DFT results

| Formula | Space group | Method | Remark | Result | measured |
|---|---|---|---|---|---|
| Ti3WCo8 | R3m | SevenNet-l3i5 (machine-learned potential) | - | stiffness matrix element C44 69.85 GPa; Hill-averaged Poisson ratio 0.329; longitudinal wave velocity of the polycrystalline aggregate 5.705 km/s; isotropic aggregate VS 2.878 km/s; Debye characteristic temperature from elastic data 417.6 K | - |
| In3Ga2P5 | R3m | PET-OMat-S (machine-learned potential) | - | stiffness matrix element C44 31.77 GPa | - |
| Cs2PbSnI6 | P4/m | SevenNet-l3i5 (machine-learned potential) | - | stiffness matrix element C44 4.03 GPa | - |
| scacchite (MnCl2) | R-3m | r2SCAN+rVV10 | not the ground state | stiffness matrix element C44 6.50 GPa; largest local spin magnetic moment μ_spin 4.452 Bohr magnetons; Hill-averaged Poisson ratio 0.275 | - |
| L12 TaIr3 | - | PW91 | - | stiffness matrix element C44 248.0 GPa; Hill-averaged Poisson ratio 0.244; longitudinal wave velocity of the polycrystalline aggregate 5.327 km/s; isotropic aggregate VS 3.098 km/s; Debye characteristic temperature from elastic data 414.1 K | - |
| InGa3S4 | P3m1 | SevenNet-l3i5+D3(BJ) (machine-learned potential) | - | stiffness matrix element C44 4.19 GPa; Hill-averaged Poisson ratio 0.327 | - |
| L12 NbRu3 | - | GGA-PBE | - | stiffness matrix element C44 168.0 GPa; Hill-averaged Poisson ratio 0.292; longitudinal wave velocity of the polycrystalline aggregate 6.328 km/s; isotropic aggregate VS 3.427 km/s; Debye characteristic temperature from elastic data 462.4 K | - |
| InGaAl2P4 | P3m1 | SevenNet-l3i5 (machine-learned potential) | - | stiffness matrix element C44 29.52 GPa | - |
| Ba2InSbO6 | P4/mmm | GGA-PBEsol | - | stiffness matrix element C44 68.23 GPa; Hill-averaged Poisson ratio 0.254; longitudinal wave velocity of the polycrystalline aggregate 5.871 km/s; isotropic aggregate VS 3.372 km/s; Debye characteristic temperature from elastic data 458.9 K | - |
| Mg2Cd2HgS5 | P3m1 | PET-OMat-S (machine-learned potential) | - | stiffness matrix element C44 16.96 GPa | - |
| Mg2CdZn3Te6 | P3m1 | PET-MAD-S 1.6 (machine-learned potential) | - | stiffness matrix element C44 14.08 GPa | - |
| Fe6GaSn | P-6m2 | SevenNet-l3i5 (machine-learned potential) | - | stiffness matrix element C44 40.76 GPa | - |
| Ge3C | P63mc | PET-OMat-S (machine-learned potential) | - | stiffness matrix element C44 49.38 GPa | - |
| rock-salt ScBi | Fm-3m | GGA-PBEsol | - | stiffness matrix element C44 21.65 GPa; Hill-averaged Poisson ratio 0.280; longitudinal wave velocity of the polycrystalline aggregate 3.737 km/s; isotropic aggregate VS 2.067 km/s; Debye characteristic temperature from elastic data 230.1 K | - |
| ScZnInO4 | R3m | MACE-MPA-0+D3(BJ) (machine-learned potential) | - | stiffness matrix element C44 47.02 GPa | - |
| Y3Sc2InN6 | P3m1 | PET-MAD-S 1.6 (machine-learned potential) | - | stiffness matrix element C44 104.6 GPa; Hill-averaged Poisson ratio 0.220; longitudinal wave velocity of the polycrystalline aggregate 7.377 km/s; isotropic aggregate VS 4.421 km/s; Debye characteristic temperature from elastic data 616.3 K | - |
| HfZrTiN3 | P3m1 | PET-MAD-S 1.6 (machine-learned potential) | - | stiffness matrix element C44 177.6 GPa; Hill-averaged Poisson ratio 0.239; longitudinal wave velocity of the polycrystalline aggregate 6.770 km/s; isotropic aggregate VS 3.967 km/s; Debye characteristic temperature from elastic data 586.3 K | - |
| Pb2ZrTiO6 | P4/mmm | MACE-MPA-0 (machine-learned potential) | - | stiffness matrix element C44 70.61 GPa | - |
| CuGaO2 | R3m | SevenNet-l3i5 (machine-learned potential) | - | stiffness matrix element C44 14.91 GPa; Hill-averaged Poisson ratio 0.413; longitudinal wave velocity of the polycrystalline aggregate 4.762 km/s; isotropic aggregate VS 1.832 km/s; Debye characteristic temperature from elastic data 267.3 K | - |
| SrGe2 | I4/mmm | GGA-PBE | - | stiffness matrix element C44 -11.92 GPa | - |
| Ga6NAs5 | P3m1 | MACE-MPA-0+D3(BJ) (machine-learned potential) | - | stiffness matrix element C44 27.48 GPa; Hill-averaged Poisson ratio 0.334; empirical Vickers hardness estimate 4.264 GPa; longitudinal wave velocity of the polycrystalline aggregate 4.616 km/s; isotropic aggregate VS 2.302 km/s; Debye characteristic temperature from elastic data 278.9 K | - |
| B2 NiAl | Pm-3m | GGA-PBEsol | - | stiffness matrix element C44 128.6 GPa; intraband plasma frequency ωp (isotropic average) 7.274 eV; (ρλ)_avg over directions 7.243 10⁻¹⁶ Ω m²; Hill-averaged Poisson ratio 0.302; longitudinal wave velocity of the polycrystalline aggregate 6.790 km/s; isotropic aggregate VS 3.619 km/s | C44 112.1 GPa (B2), Poisson's ratio 0.313 (polycrystal, 295 K) |
| Ru | Fm-3m | GGA-PBEsol | - | stiffness matrix element C44 272.7 GPa; Hill-averaged Poisson ratio 0.246; longitudinal wave velocity of the polycrystalline aggregate 6.995 km/s; isotropic aggregate VS 4.059 km/s; Debye characteristic temperature from elastic data 565.0 K | Ru (P63/mmc): longitudinal speed of sound 6.534 km/s (298 K); Ru (hcp, P63/mmc): Poisson's ratio 0.25 (298 K, annealed), transverse speed of sound 3740 m/s; Ru (hexagonal, P63/mmc): Debye temperature 600 K (approximate) |
| Ti4AlGeC2 | P-6m2 | PET-OMat-S (machine-learned potential) | - | stiffness matrix element C44 110.3 GPa | - |
| PbCdPF | P4/nmm | r2SCAN+rVV10+SOC | - | stiffness matrix element C44 -29.99 GPa | - |
| WMoAgAl5 | P4/mmm | PET-MAD-S 1.6 (machine-learned potential) | - | stiffness matrix element C44 98.52 GPa; Hill-averaged Poisson ratio 0.235; longitudinal wave velocity of the polycrystalline aggregate 6.134 km/s; isotropic aggregate VS 3.610 km/s; Debye characteristic temperature from elastic data 479.7 K | - |
| Zr2MoRh3 | R-3m | PET-OMat-S (machine-learned potential) | - | stiffness matrix element C44 47.83 GPa; Hill-averaged Poisson ratio 0.340; longitudinal wave velocity of the polycrystalline aggregate 5.442 km/s; isotropic aggregate VS 2.683 km/s; Debye characteristic temperature from elastic data 348.6 K | - |
| PdSnSb2 | R3m | PET-OMat-S (machine-learned potential) | - | stiffness matrix element C44 5.20 GPa; Hill-averaged Poisson ratio 0.431; longitudinal wave velocity of the polycrystalline aggregate 3.109 km/s; isotropic aggregate VS 1.082 km/s; Debye characteristic temperature from elastic data 115.9 K | - |
| CdMnTe2 | P3m1 | PET-OMat-S (machine-learned potential) | not the ground state | stiffness matrix element C44 9.87 GPa | - |
| Cu2ScAlO4 | P-3m1 | SevenNet-l3i5+D3(BJ) (machine-learned potential) | - | stiffness matrix element C44 21.93 GPa | - |
| body-centered cubic Na | - | GGA-PBE | - | stiffness matrix element C44 6.18 GPa; Hill-averaged Poisson ratio 0.338 | C44 4.34 GPa (bcc, single crystal, 299 K), Poisson's ratio 0.34 |
| Ti6GaSn | P-6m2 | PET-OMat-S (machine-learned potential) | - | stiffness matrix element C44 46.01 GPa | - |